First-principles data

When hexagonal RbBC (P6₃/mmc) is calculated with HSE06 hybrid DFT, the cell volume per atom is 12.7 Å³/atom.

When monoclinic LiCdAlS₃ (Cm) is calculated with r2SCAN+SOC, the cell volume per atom is 21.4 Å³/atom.

We ran optPBE-vdW on monoclinic Mg₂ScAl₃O₈ (Cm) and found that its cell volume per atom is 9.4 Å³/atom.

When tetragonal YCu₂Ga₂ (I4/mmm) is calculated with r2SCAN meta-GGA, the cell volume per atom is 16.8 Å³/atom.

We ran DFT (PBEsol) on rhombohedral FrOsF₆ (R-3m) (-2% biaxial strain parallel to (10-10)) and found that its cell volume per atom is 19.2 Å³/atom.

We ran r2SCAN meta-GGA on orthorhombic GaAl₂B₂N₅ (Imm2) (P = 4 GPa) and found that its cell volume per atom is 8.5 Å³/atom.

We ran r2SCAN meta-GGA on tetragonal SrRhGe₃ (I4mm) and found that its cell volume per atom is 20.1 Å³/atom.

We ran r2SCAN meta-GGA on orthorhombic La₃YS₄ (Cmmm) and found that its cell volume per atom is 24.4 Å³/atom.

We ran PET-MAD-S 1.6 (machine-learned potential) on trigonal ordered Sr₀.₅Ca₀.₅LiP (P-3m1) and found that its cell volume per atom is 20.6 Å³/atom.

We ran r2SCAN meta-GGA on rhombohedral PbSi₃Ge₄ (R3m) (-0.75% biaxial strain parallel to (0001)) and found that its cell volume per atom is 23.4 Å³/atom.

When rhombohedral ordered In₁.₅Ga₀.₅O₃ (R3) is calculated with SevenNet-0 (machine-learned potential), the cell volume per atom is 12.4 Å³/atom.

Experiment gives CuGaO2 (R-3m) a volume of 11.32 Å³/atom (diffraction). When delafossite CuGaO₂ is calculated with DFT (PBEsol), the cell volume per atom is 10.9 Å³/atom.

We ran MACE-MPA-0 (machine-learned potential) on Cd2Cu5O7 (R3m) and found that its cell volume per atom is 13.0 Å³/atom.

When monoclinic SnPtS₃Se (Cm) is calculated with optB88-vdW, the cell volume per atom is 23.0 Å³/atom.

In the lab, unstrained WN (P-6m2) shows a volume of 10.23 Å³/atom (diffraction). When WN (Pm-3m) (-2% biaxial strain in the (001) plane) is calculated with HSE06 hybrid DFT, the cell volume per atom is 11.0 Å³/atom.

When SrMgSF2 (P4mm) is calculated with r2SCAN meta-GGA, the cell volume per atom is 17.4 Å³/atom.